Formula & Space group & Case & Theory & Remark & Result & observed \\
\hline
zinc telluride (ZnTe) & P6$_{4}$22 & uniaxially strained by -2.4% along [1$\bar{1}$00] & HSE & - & calculated energy gap 1.48 eV & unstrained ZnTe (F-43m): band gap 2.39 eV (2 K) \\
Zr2PtPdSi2 & P-6m2 & - & mBEEF & doubtful: it relaxed to a cell whose proportions differ from the given one's by over 8% & near-Fermi-level density of states (DOS, window half-width ≈ 0.2 eV) 0.567 states/eV per atom & - \\